DFT results

When unstrained Y2O3 (Ia-3) is measured, the band gap is 5.6 eV (approximate value). A-type Y2O3 in P-3m1 (-1.2% uniaxial strain along [1-100]) was studied in PBEsol0, where its computed band-gap energy equals 6.44 eV. As measured, NbC (Fm-3m) has a band gap of 0 eV (a metal, no gap). Within HISS, columbium carbide in P6₃/mmc, No. 194 is found to have a computed band-gap energy of 0.00 eV. C₂N₂O in Pbca, No. 61 was studied in r2SCAN0, where its computed band-gap energy equals 7.77 eV. Within HSE06+D3(BJ), C₂H₆N₄Se₂ in P2₁/c, No. 14 (+1% (001) biaxial strain) is found to have a computed band-gap energy of 2.11 eV.